scheelite-type EuWO4 was studied in revPBE, where its lattice constant a equals 5.494 Å and its lattice constant c equals 12.143 Å. Experiment gives it a = 5.411, c = 11.936 Å (scheelite type).
Within r²SCAN+rVV10, B2 HoRh is found to have a lattice constant a of 3.364 Å. Experimentally, it has a = 3.387 Å (CsCl type).
Within r²SCAN0, Heusler Rh2MnSn is found to have a lattice constant a of 6.235 Å. As measured, it has a = 6.252 Å (diffraction).
cubic Na2S was studied in OFR2, where its lattice constant a equals 6.466 Å. When it is measured, a = 6.526 Å (antifluorite).
Within r²SCAN, TbPO4 (I41/amd) is found to have a lattice constant a of 6.923 Å and a lattice constant c of 6.042 Å. In experiments on it, a = 6.932, c = 6.061 Å (xenotime, single crystal, single-crystal X-ray diffraction).
PbFeO(BO3) (Pnma) was studied in GGA-PBE, where its lattice constant a equals 7.068 Å, its lattice constant b equals 6.015 Å and its lattice constant c equals 8.591 Å. Experimentally, it has a = 7.009, b = 5.941, c = 8.334 Å (X-ray diffraction, on the paper's own axes).
kesterite Cu2ZnGeS4 (I-4) was studied in AM05, where its lattice constant a equals 5.278 Å and its lattice constant c equals 10.500 Å. As measured, it has a = 5.342, c = 10.51 Å (X-ray diffraction).
Within r²SCAN, melilite-type Sr2CdGe2OS6 is found to have a lattice constant a of 9.665 Å and a lattice constant c of 6.240 Å. As measured, it has a = 9.608 Å (tetragonal).